When vanadium(III) iodide (C2/m) is calculated with LDA, the magnetization M is 0.50 Bohr magnetons per atom. In experiments on VI3 (R-3), the saturation moment per atom is 0.3 μB (magnetization).